Simulation summary

Formula & Space group & Functional & Result & measured \\
\hline
LiBaInSb2 & I-4m2 & HSE06 & calculated least direct gap 0.60 eV & - \\
BaPbSiO$_{6}$Se & Cm, no. 8 & HSE06 & calculated least direct gap 4.50 eV & - \\
Th$_{2}$PdO$_{5}$ & C2/m, no. 12 & HSE06 & calculated least direct gap 2.71 eV & - \\
cesium hexafluoroarsenate (CsAsF$_{6}$) & P3m1, no. 156 & PBE0 & calculated least direct gap 9.22 eV; density 3.07 g/cm³; energy above competing phases 7 meV/atom & - \\
RuSr$_{2}$H$_{6}$ & Fm$\bar{3}$m, no. 225 & HSE06 & calculated least direct gap 3.69 eV & - \\
barium trisulfide (BaS$_{3}$) & P$\bar{4}$2$_{1}$m, no. 113 & r2SCAN & calculated least direct gap 1.79 eV & BaS3 (P-421m): optical gap = 2.6 eV (give or take 0.1, at room temperature, from a Tauc plot of transmittance, on a polycrystalline film) \\
Lu$_{2}$KF$_{7}$ & Cmmm, no. 65 & HSE06 & calculated least direct gap 8.59 eV & - \\
PaTh$_{3}$O$_{8}$ & Cmmm, no. 65 & r²SCANh & calculated least direct gap 1.73 eV; density 10.13 g/cm³ & - \\
LaI$_{5}$ & I4$_{1}$22, no. 98 & r2SCAN & calculated least direct gap 1.73 eV & - \\
Li$_{5}$NCl$_{2}$ & R$\bar{3}$m, no. 166 & r²SCANh & calculated least direct gap 3.32 eV; density 1.85 g/cm³; energy above competing phases 0 meV/atom & - \\
lanthanum phosphate (LaPO$_{4}$) & P6$_{2}$22, no. 180 & r2SCAN & calculated least direct gap 5.61 eV & LaPO4 (P21/c): band gap = 8.7 eV \\
o-hafnium oxide & Pca2$_{1}$, no. 29 & PBE & calculated least direct gap 4.58 eV & HfO2 (phase not stated): smallest direct gap = 5.9 eV \\